DFT results

We ran HSEsol on olivine LiFePO₄ and found that its lattice constant a is 10.218 Å, its lattice constant b is 5.950 Å and its lattice constant c is 4.647 Å. Experiment gives it a = 10.336, b = 6.007, c = 4.695 Å (powder X-ray diffraction, on the paper's own axes).
We ran HSE06+D3 on spessartine (Mn₃Al₂Si₃O₁₂) (remark: D3 may have made this false) and found that its lattice constant a is 11.520 Å. In experiments on it, a = 11.604 Å (103 K, diffraction).